First-principles data

## ordered Sn$_{0.5}$Ge$_{0.5}$O$_{2}$ (#65)
rigid-ion Morse (force field) results
atomic volume: 10.6 Å3/atom

## Fe$_{3}$CoNi (#42), -2.4% biaxial strain in the (100) plane
GGA-PBEsol results
calculated bandgap: 0.00 eV

## ordered AlTe$_{0.5}$Se$_{0.5}$ (#160)
PBE+D3(BJ) results
calculated smallest direct gap: 1.265 eV

## silica (#63)
r²SCAN results
first-shell O bond distance (max.): 1.613 Å

## AuSbS$_{2}$ (#12)
GGA-PBEsol results
remark: doubtful
average band velocity magnitude at E$_{F}$: 8.133 10⁵ m/s

## Hf3Co3Ge2Si (P-62m), on the lattice of Ti3Co3Ge2Si
r²SCAN results
mean density of states in a window of roughly ±0.2 eV centred on E$_{F}$: 0.581 states/eV per atom

## trigonal Te (P3121)
RPBE+D3 results
Hill shear modulus: 16.51 GPa
aggregate Young's modulus Y (VRH): 39.77 GPa
elastic constant C$_{11}$: 33.76 GPa
elastic constant C$_{12}$: 6.73 GPa
elastic constant C$_{13}$: 19.22 GPa
elastic constant C$_{33}$: 63.95 GPa
measured: shear modulus 15.7 GPa (A8), Young's modulus 41.2 GPa (A8), C11 34.4 GPa (trigonal, single crystal, 298 K), C12 8.45 GPa (single crystal), C13 25 GPa (trigonal, single crystal), C33 71 GPa (single crystal)

## LaMn$_{4}$Al$_{8}$ (#139)
PET-OMat-S (machine-learned potential) results
formation energy per atom: -0.33 eV per atom